Formula  Symmetry  Case  Functional  Remark  Work function [eV]  measured
ZnTeO4  Pnma  (100) surface, 14.6 Å film  DFT-PBE  -  5.95  -
C  R-3m  2D sheet, 3L  DFT (LDA)  doubtful  4.60  C (graphene monolayer, P63/mmc): work function = 4.65 eV (monolayer, ultraviolet photoemission spectroscopy)
CrVP2Se8  C2  2D sheet, 1L nanosheet  DFT (LDA)  -  5.17  -
AlAs  -  film, in (001) orientation,, about 8 Å thick, with indium in place of the outermost aluminum  DFT-PBE  -  4.24  -